DFT results

1. Al(OH)3 in P2_12_12_1, #19: r2SCAN (remark: without LO-TO splitting) highest optical phonon frequency at Γ 3603 cm^-1 [experimental value: Al(OH)3 (gibbsite, P21/c): highest zone-centre phonon = 3620 cm⁻¹ (powder, infrared spectroscopy)]
2. C8H8Br2CoN4 in I4_122, #98: r2SCAN+rVV10 (remark: without LO-TO splitting) highest optical phonon frequency at Γ 3220 cm^-1
3. Ag2SiP2 in I-42d, #122: r2SCAN (remark: without LO-TO splitting) highest optical phonon frequency at Γ 509 cm^-1
4. monoclinic Mg2B2O5: r2SCAN (remark: without LO-TO splitting) highest optical phonon frequency at Γ 1558 cm^-1
5. CuC6N2H4SCl in Ima2, #46: r2SCAN+rVV10 (remark: without LO-TO splitting) highest optical phonon frequency at Γ 3203 cm^-1
6. bismuthinite (Bi2S3) in Pnma: r2SCAN+rVV10 (remark: without LO-TO splitting) highest optical phonon frequency at Γ 305 cm^-1
7. AlPO4 tridymite in P6_3mc, #186: r2SCAN (remark: has imaginary modes; without LO-TO splitting) highest optical phonon frequency at Γ 1283 cm^-1
8. Ag2CdSiO4 in I-4, #82: r2SCAN (remark: without LO-TO splitting) highest optical phonon frequency at Γ 862 cm^-1